Q: What does DFT (LDA) give for a Cs-for-Rb substitution (CsRb) in monoclinic RbCuO2 (space group No. 15) (site fraction 1/8)?
A: The computed maximum gap around the Fermi energy is 0.811 eV and the computed energy separation between the highest filled and lowest empty states is 0.811 eV.

Q: What does hybrid DFT (HSE06) give for cubic SiN2 (space group No. 205)?
A: The computed maximum gap around the Fermi energy is 6.734 eV and the computed energy separation between the highest filled and lowest empty states is 6.734 eV.

Q: What does vdW-DF3-opt1 give for chalcopyrite CuAlSe2?
A: The computed maximum gap around the Fermi energy is 0.902 eV and the computed energy separation between the highest filled and lowest empty states is 0.902 eV.
In the lab, CuAlSe2 (I-42d) shows a band gap of 2.7 eV.

Task: estimate the hybrid DFT (HSE06) result for triclinic Gd2CuS2Te2O14 (space group No. 2) (remark: doubtful).
Answer: computed maximum gap around the Fermi energy 4.072 eV

Task: estimate the hybrid DFT (HSE06) result for Se substituting for C (site 5 of 5) in SiC (space group P3m1) (1 in 20).
Answer: computed maximum gap around the Fermi energy 1.005 eV and computed energy separation between the highest filled and lowest empty states 1.005 eV
Experimentally, undoped SiC (phase not stated) has a band gap of 3.26 eV.

Task: estimate the HISS result for S substituting for O in a sheet of NiO2 (1 in 24).
Answer: computed maximum gap around the Fermi energy 3.385 eV and computed energy separation between the highest filled and lowest empty states 3.385 eV

Task: estimate the DFT-PBEsol result for a S-for-I substitution (SI) (2-fold site) in a sheet of PdTeI2 (25% S doping).
Answer: computed maximum gap around the Fermi energy 0.463 eV and computed energy separation between the highest filled and lowest empty states 0.000 eV

Task: estimate the LC-ωPBE result for cubic WN2 (space group No. 227).
Answer: computed maximum gap around the Fermi energy 6.169 eV and computed energy separation between the highest filled and lowest empty states 6.169 eV

Q: What does DD-r2SCANH give for Sc3In3Al2N8 (space group P3m1)?
A: The computed maximum gap around the Fermi energy is 3.201 eV and the computed energy separation between the highest filled and lowest empty states is 3.201 eV.

Task: estimate the hybrid DFT (HSE06) result for a neutral Li interstitial in Na2Te3Mo3O16 (space group C2) (24-atom cell).
Answer: computed maximum gap around the Fermi energy 2.147 eV, computed energy separation between the highest filled and lowest empty states 1.571 eV and net μ_spin per cell 1 μ_B
Measurements on undoped Na2Te3Mo3O16 (C2) find a band gap of 2.95 eV.

Task: estimate the hybrid DFT (HSE06) result for an Al-for-Ga substitution (AlGa) (site 3 of 4) in monoclinic Ga8PAs7 (space group No. 3) (site fraction 1/16).
Answer: computed maximum gap around the Fermi energy 1.616 eV and computed energy separation between the highest filled and lowest empty states 1.616 eV

Q: What does N12-SX give for Bi2TeO5 (space group Aem2)?
A: The computed maximum gap around the Fermi energy is 3.301 eV and the computed energy separation between the highest filled and lowest empty states is 3.301 eV.
When it is measured, the band gap is 3.21 eV.

Q: What does mBJ give for a neutral missing Ge atom (VGe) in orthorhombic GeSi3 (space group No. 63) (biaxially strained by +2.4% in the (010) plane, cell of 32 atoms)?
A: The computed maximum gap around the Fermi energy is 0.243 eV and the computed energy separation between the highest filled and lowest empty states is 0.000 eV.

Q: What does CAM-B3LYP give for P substituting for As (next to 2 B) in InGaBAs3 (space group Imm2) (1 in 15)?
A: The computed maximum gap around the Fermi energy is 3.274 eV and the computed energy separation between the highest filled and lowest empty states is 3.274 eV.

Q: What does B1WC give for MgZn2O3 (space group P-3m1)?
A: The computed maximum gap around the Fermi energy is 3.127 eV and the computed energy separation between the highest filled and lowest empty states is 3.127 eV.
Experiment gives MgZn2O3 (alloy, P63mc) a band gap of 3.99 eV (film, optical transmission).

Q: What does PBE0 give for S substituting for O in Ba2MnWO6 (space group I4/mmm) (1 in 18) (remark: not the ground state)?
A: The computed maximum gap around the Fermi energy is 2.579 eV, the computed energy separation between the highest filled and lowest empty states is 2.579 eV, the net μ_spin per cell is 15 μ_B and the largest single-site spin moment (m_max) is 4.302 μ_B.

Q: What does HISS give for Cl substituting for O (next to 1 Ge) in CaTiGeO5 (space group C2/c) (1 in 20) (remark: doubtful)?
A: The computed maximum gap around the Fermi energy is 2.947 eV.

Q: What does DFT (LDA) give for beta-GaS?
A: The computed maximum gap around the Fermi energy is 1.311 eV and the computed energy separation between the highest filled and lowest empty states is 1.311 eV.
Experiment gives GaS (P63/mmc) a band gap of 2.62 eV (beta, hexagonal layered, single crystal, 10 K, optical transmission).

Q: What does hybrid DFT (HSE06) give for cubic In3P2O8 (space group No. 220)?
A: The computed maximum gap around the Fermi energy is 4.493 eV and the computed energy separation between the highest filled and lowest empty states is 4.493 eV.

Q: What does N12-SX give for a neutral missing Zr atom (VZr) in monoclinic ZrS2I2 (space group No. 12) (30-atom simulation cell) (remark: doubtful: a hybrid seldom loses a moment, so this one has probably kept a false state from its start)?
A: The computed maximum gap around the Fermi energy is 0.650 eV, the computed energy separation between the highest filled and lowest empty states is 0.354 eV, the net μ_spin per cell is 0.001 μ_B and the largest single-site spin moment (m_max) is 0.352 μ_B.

Q: What does DD-r2SCANH give for UNiO4 (space group Imma)?
A: The computed maximum gap around the Fermi energy is 2.324 eV, the computed energy separation between the highest filled and lowest empty states is 2.324 eV and the largest single-site spin moment (m_max) is 1.688 μ_B.

Q: What does DFT (LDA) give for a neutral missing Ag atom (VAg) in tetragonal AgInGeSe4 (space group No. 82) (35-atom simulation cell)?
A: The computed maximum gap around the Fermi energy is 0.875 eV and the computed energy separation between the highest filled and lowest empty states is 0.000 eV.
In experiments on undoped AgInGeSe4 (tetragonal), the band gap is 1.58 eV.

Task: estimate the hybrid DFT (HSE06) result for Au substituting for Si in SrSiO3 (space group Pm-3m) (1 in 8).
Answer: computed maximum gap around the Fermi energy 2.874 eV, computed energy separation between the highest filled and lowest empty states 0.875 eV, net μ_spin per cell 1 μ_B and largest single-site spin moment (m_max) 0.471 μ_B

Q: What does SCAN+rVV10 give for a Sn-for-Sb substitution (SnSb) in a sheet of Bi2Sb2Ga2Te9 (site fraction 1/4)?
A: The computed maximum gap around the Fermi energy is 0.583 eV and the computed energy separation between the highest filled and lowest empty states is 0.000 eV.

Q: What does DFT (LDA) give for a K-for-Cs substitution (KCs) in triclinic CsSnTe2S (space group No. 2) (25% K doping)?
A: The computed maximum gap around the Fermi energy is 0.524 eV and the computed energy separation between the highest filled and lowest empty states is 0.524 eV.

Q: What does DFT (r2SCAN) give for monoclinic Cs3RbAg2P2 (space group No. 6)?
A: The computed maximum gap around the Fermi energy is 1.240 eV and the computed energy separation between the highest filled and lowest empty states is 1.240 eV.

Q: What does DFT (r2SCAN) give for a Hf-for-Zr substitution (HfZr) in monoclinic ZrTiO4 (space group No. 13) (site fraction 1/4)?
A: The computed maximum gap around the Fermi energy is 3.474 eV and the computed energy separation between the highest filled and lowest empty states is 3.474 eV.
In the lab, undoped ZrTiO4 (alloy, Pbcn) shows a band gap of 3.65 eV (diffuse reflectance at room temperature).

Q: What does hybrid DFT (HSE06) give for a K-for-Cs substitution (KCs) in cubic Cs2SnF6 (space group No. 225) (12.5% K doping)?
A: The computed maximum gap around the Fermi energy is 8.089 eV and the computed energy separation between the highest filled and lowest empty states is 8.089 eV.

Q: What does evGW0@r2SCAN give for a F-for-O substitution (FO) (site 4 of 7) in triclinic Na2ZrGe2O7 (space group No. 2) (site fraction 1/14) (remark: doubtful)?
A: The computed maximum gap around the Fermi energy is 3.092 eV.

Q: What does HISS give for orthorhombic Ga2Al3N5 (space group No. 44)?
A: The computed maximum gap around the Fermi energy is 5.160 eV and the computed energy separation between the highest filled and lowest empty states is 5.160 eV.
Experimentally, Al0.6Ga0.4N (alloy, wurtzite, P63mc) has a band gap of 4.72 eV (film, 295 K, optical transmission).

Q: What does PBEsol+D3(BJ) give for a neutral missing Al atom (VAl) (site 1 of 2) in orthorhombic GaAl3Sb4 (space group No. 25) (32-atom simulation cell) (remark: doubtful: the moment doesn't fit the electron count, so bands are partly filled on this k-mesh)?
A: The computed maximum gap around the Fermi energy is 0.397 eV and the computed energy separation between the highest filled and lowest empty states is 0.000 eV.

Task: estimate the hybrid DFT (HSE06) result for monoclinic Mg2Cd3Zn3S8 (space group No. 6).
Answer: computed maximum gap around the Fermi energy 2.846 eV and computed energy separation between the highest filled and lowest empty states 2.846 eV